{"compound": "TlHF₂", "space_group": "R3̄m, #166", "system": "+1% uniaxial strain parallel to [0001]", "method": "PET-MAD-S 1.6 (machine-learned potential)", "volume [Å³/atom]": 19.4}
{"compound": "LiNa₂P", "space_group": "P6₃/mmc, #194", "method": "PET-MAD-S 1.6+D3(BJ) (machine-learned potential)", "volume [Å³/atom]": 19.3}
{"compound": "La₂SrO₄", "space_group": "C2/m, #12", "method": "vdW-DF-C09", "volume [Å³/atom]": 17.5}
{"compound": "Al₂Mg₆Sr", "space_group": "P4/mmm, #123", "method": "DFT (PBEsol)", "volume [Å³/atom]": 24.0}
{"compound": "Sn₂CdBa₃O₈", "space_group": "Pm, #6", "method": "DFT (PBEsol)", "volume [Å³/atom]": 15.9}
{"compound": "CaZnAl", "space_group": "Imma", "method": "r2SCAN meta-GGA", "volume [Å³/atom]": 20.2}
{"compound": "Ta₃N", "space_group": "P6̄m2, #187", "method": "rMS-RPBEl", "volume [Å³/atom]": 14.7}
{"compound": "Zn₃Co₆Si₂Ge", "space_group": "Cmmm, #65", "method": "HISS", "volume [Å³/atom]": 10.8}
{"compound": "Zn₂Ni₃W", "space_group": "P4/mmm, #123", "method": "DFT (PBEsol)", "volume [Å³/atom]": 12.0}
{"compound": "Mg₂BaSe₃", "space_group": "Immm, #71", "method": "HSE06 hybrid DFT", "volume [Å³/atom]": 26.4}
{"compound": "CuO", "space_group": "P42/mmc", "system": "+1.2% uniaxial strain along [001]", "method": "DFT (PBEsol)", "volume [Å³/atom]": 10.7, "experimental value": "unstrained CuO (C2/c): volume = 9.85 Å³/atom (diffraction)"}
{"compound": "Bi₂CaO₄", "space_group": "C2/m, #12", "method": "r2SCAN meta-GGA", "volume [Å³/atom]": 17.3}